| crystal | symmetry | case | lab value | functional | remark | result |
|---|---|---|---|---|---|---|
| Co3Sn2S2 | R-3m | spins alternating (0001) planes | Co3Sn2S2 (rhombohedral shandite, R-3m): ordered moment = 0.3 μB (for Co, earlier transport measurements as cited) | vdW-DF-cx | doubtful: the smearing may have much effect on the result | largest spin moment on one atom 0.001 μB; energy relative to the ferromagnetic start 3.36 meV per Co atom |
| Cr2OSBr2 | Pmm2 | - | - | SCAN | - | largest spin moment on one atom 3.010 μB |